Within HSE06, Rb₂KTlI₄ in P2/m (+2.4% [100] uniaxial strain) is found to have a theoretical band gap of 4.3 eV.
Within PBEsol+D3, LiZnP in F4̄3m (ε_biax = -2% in the (111) plane) is found to have an energy relative to the unstrained cell of 6.702 meV/atom and a mean in-plane stress, positive in tension of -3.753 GPa.
Within r2SCAN, MgYPt4 in F-43m (on the lattice of MgYNi4) is found to have a theoretical band gap of 0.0 eV.
Within HSE06, Sr₂CdAsSb in Cmc2₁ is found to have a lattice constant a of 4.588 Å, a lattice constant b of 17.13 Å, a lattice constant c of 8.035 Å, a density of 5.095 g/cm³, a mean distance to the nearest neighbour of 2.932 Å and a shortest distance from Cd to its first shell of neighbours of 2.740 Å.
RuTiAl in I4mm was studied in HSE06, where its net magnetic moment equals 0.3 μB/atom.
Within PET-MAD-S 1.6 (machine-learned potential), LiCuZn₂ in P6₃/mmc is found to have a bulk modulus of 62 GPa.
SrMg₂Ag₄ in I4/mmm was studied in HSE06, where its volume equals 22 Å³/atom.
InAl₂P₂Sb in P3m1 was studied in PET-OMAD-S (machine-learned potential), where its elastic constant C44 equals 26.10 GPa, its Poisson's ratio (Hill average) equals 0.316, its Vickers hardness (empirical estimate) equals 4.077 GPa, its longitudinal speed of sound in a polycrystal equals 5.004 km/s, its transverse speed of sound in a polycrystal equals 2.597 km/s and its elastic Debye temperature equals 298.5 K.
Within HSE06, trigonal BaSi₂ in P3̄m1 ([0001]–[11̄00] shear strain: +3.6%) is found to have a theoretical band gap of 0.0 eV. Measurements on unstrained BaSi2 (phase not stated) find a band gap of 1.3 eV (approximate value).
MgY₂SiO₆ in I4/m was studied in MACE-MPA-0 (machine-learned potential), where its formation energy equals -3.2 eV/atom.
BaPt₂Zn₄ in I4/mmm was studied in vdW-DF-cx, where its formation energy equals -0.4 eV/atom.
Ba₂PbSrO₄ in P4/mmm was studied in SevenNet-l3i5 (machine-learned potential), where its bulk modulus equals 74 GPa.
HfSiO₄ in I4₁/amd ([110]–[001] shear strain: +3%) was studied in HSE06+BSE, where its binding energy of the lowest direct exciton equals 0.985 eV, its energy of the lowest bright exciton equals 6.178 eV and its refractive index at 589 nm with excitons equals 2.025.
Ba₃Ti₂S₆ in I4/mmm (ε_biax = -1% in the (001) plane) was studied in PBEsol, where its density of states within about 0.4 eV of the Fermi level equals 0.614 states/eV per atom, its largest spin moment on one atom equals 0.000 μB, its energy relative to the unstrained cell equals 2.354 meV/atom and its mean in-plane stress, positive in tension equals -1.560 GPa.
Mg₃Si₂ in P4/mbm was studied in PBEsol, where its phonon-limited resistivity at 300 K equals 11 μΩ cm.
Ni₂B in I4/mcm (+1.2% [001] uniaxial strain) was studied in PET-OMAD-S (machine-learned potential), where its volume equals 9 Å³/atom. Experiment gives unstrained Ni2B (I4/mcm) a volume of 8.82 Å³/atom (diffraction).
Within r2SCAN, ordered Mg₀.₅Cd₀.₂₅Zn₀.₂₅O in Cm (ε_biax = +0.5% in the (001) plane) is found to have an energy relative to the unstrained cell of 0.313 meV/atom and a mean in-plane stress, positive in tension of 0.778 GPa.
Within HSE06, Nb₃Rh in Fm3̄m (remark: doubtful: it includes the strain energy of another functional's geometry) is found to have a formation energy of -0.3 eV/atom.
MgPd2Cu in Fm-3m was studied in LDA, where its volume equals 14 Å³/atom.
ordered Sr₀.₅Ca₀.₅S in R3̄m was studied in GLLB-SC, where its theoretical smallest direct gap equals 5.403 eV.
Within PBEsol, antiperovskite Sr₃PbO in Pm3̄m (remark: without LO-TO splitting) is found to have a highest zone-center phonon frequency of 238 cm-1.
ordered LiTlS₀.₅Te₁.₅ in C2 was studied in r2SCAN (remark: doubtful), where its mean electronic relative permittivity equals 8.501 and its long-wavelength refractive index (mean over directions) equals 2.916.
AuLi3 in Pm-3m was studied in HISS (remark: without LO-TO splitting), where its highest zone-center phonon frequency equals 408 cm-1.
Within HSE06+D3(BJ), BaS₂O₆ in R3 is found to have a theoretical smallest direct gap of 7.301 eV, a hole mass (harmonic mean over directions) of 1.874 m_e, a shear modulus (Hill average) of 4.48 GPa, a Young's modulus (Hill average) of 11.56 GPa, an elastic constant C11 of 27.56 GPa and an elastic constant C12 of 21.27 GPa.